Computed values

crystal, symmetry, case, method, remark, volume [Å³/atom], measured
monoclinic TaCoRh, C2/m, -1.5% biaxial strain in the (001) plane, r2SCAN, -, 13.5, -
YPd, Cmcm, -, PBEsol, -, 21.6, -
monoclinic Bi2Te3 (bismuth telluride), C2/m, -, LDA, -, 32.9, Bi2Te3 (R-3m): volume 33.87 Å³/atom (diffraction)
rhombohedral Al3B2P3As2, R3m, -, r2SCAN, -, 17.8, -
tetragonal LaPdGe2Sn, I4mm, -, r²SCAN+rVV10, -, 21.9, -
trigonal RbLiZnO2, P3m1, -, MACE-MPA-0 (machine-learned potential), -, 14.1, -
BaNbB4, Cmmm, -, PBEsol, -, 11.6, -
orthorhombic ScAu4In, Cmmm, -, PBEsol, -, 18.0, -
MgHfPtZn, F-43m, -0.75% biaxial strain in the (001) plane, PBEsol, -, 16.6, -
trigonal GaAl5P5Sb, P3m1, -, r2SCAN, -, 21.8, -
orthorhombic VAg3Au, Cmcm, -, PBEsol, not the ground state; doubtful, 16.0, -
orthorhombic WPd2, Immm, -, HSE06, -, 14.7, -
trigonal ScAlWO6, P-31c, -, BEEF-vdW, -, 11.1, -
tetragonal BaPtSnGe2, I4mm, -, MACE-MPA-0 (machine-learned potential), -, 24.1, -
CuInGeS4, I-4, -, SevenNet-l3i5 (machine-learned potential), -, 23.0, -
Y3PdNiCuAl3, P-6, -, PET-OMat-S (machine-learned potential), -, 19.2, -